First-principles data

Within HSE06 hybrid DFT, SrPbMgH6 (P3m1) (strained +3.6% in shear between [0001] and [1-100]) is found to have an onset of strong absorption (10 per μm) of 3.614 eV, a reflectance at 589 nm of 19.78 %, a refractive index at 589 nm of 2.602, an extinction coefficient at 589 nm of 0.000, a refractive index at 193 nm of 1.534 and an extinction coefficient at 193 nm of 1.750.
Y2MoO6 (Ccce) was studied in PET-OMat-S (machine-learned potential), where its volume equals 13 Å³ per atom. In experiments on Y2MoO6 (C2/c), the volume is 12.70 Å³/atom (diffraction).
Within r2SCAN meta-GGA, SnMgO2 (P2_1/m) is found to have a mean electron mass of 0.63 electron masses.
MgAl2TiO6 (P-3m1) (on the lattice of MgAl2ZrO6) was studied in r2SCAN meta-GGA, where its mean distance to the nearest neighbour equals 1.907 Å and its mean distance from the Ti site to its 6 nearest neighbours equals 2.054 Å.
Within DFT (PBEsol), MnSn6 (Cmcm) (at 1 GPa) is found to have a volume of 24 Å³ per atom.
Within r2SCAN meta-GGA, Ti2GaC (R3m) is found to have a bulk modulus of 148 GPa.
Within r2SCAN meta-GGA, Na2LiGaF6 (Fm-3m) is found to have a volume of 11 Å³ per atom.
Within HSE06 hybrid DFT, FeMnO3 (P2_1/m) (under 8 GPa) is found to have a net moment of 1.4 μB per atom.
Within RPA@r2SCAN, rutile-type ZrO2 (P42/mnm) is found to have an energy relative to the Pbcn structure of 29.47 meV/atom.
Within DFT (PBEsol), MgBeZn2Te4 (P3m1) is found to have a mean electron mass of 0.13 electron masses.
Pb7S2SeTe4 (R3m) was studied in SevenNet-l3i5 (machine-learned potential), where its volume equals 32 Å³ per atom.
Within r2SCAN meta-GGA, CoPt3GeSi3 (Pm) is found to have an energy of formation of -0.6 eV per atom.
Within HSE06 hybrid DFT, RbYIn2Br6 (R3) (on the lattice of RbYIn2Cl6) is found to have a calculated band gap of 3.6 eV.
Mg2SnZnO4 (P2/m) was studied in DFT (PBEsol) (remark: doubtful), where its mean electronic relative permittivity equals 6.245 and its long-wavelength refractive index (mean over directions) equals 2.499.
NbCrN (P4/nmm) was studied in DFT-LDA, where its calculated band gap equals 0.0 eV.
W7Ni (Im-3m) was studied in TASK, where its density of states within about 0.2 eV of the Fermi level equals 0.543 states/eV per atom.
Within r2SCAN+rVV10, HfZr4Se5Te5 (P3m1) (uniaxial [1-100] strain of -1.5%) is found to have a mean transverse strain of 0.324 %.
Within DFT (PBEsol), Ti6Cr5Al (Immm) is found to have a volume of 14 Å³ per atom.
AlB2-type HfB2 (P6/mmm) (uniaxial [1-100] strain of +3%) was studied in r2SCAN meta-GGA, where its volume equals 10 Å³ per atom. In experiments on unstrained HfB2 (P6/mmm), the volume is 9.90 Å³/atom (diffraction).
YZnPTe (R-3m) was studied in TASK, where its calculated band gap equals 0.7 eV.
CuMgAlSe3 (Cm) was studied in SG4, where its mean electron mass equals 0.13 electron masses.
PbCdSn2Te4 (P2/m) was studied in HSE06 hybrid DFT, where its volume equals 32 Å³ per atom.
Within r2SCAN+D3(BJ), Hf3S4Te2 (P-3m1) is found to have a calculated band gap of 0.0 eV.
BaLaFe2O5 (P4/mmm) was studied in DFT (PBEsol), where its energy of formation equals -2.3 eV per atom.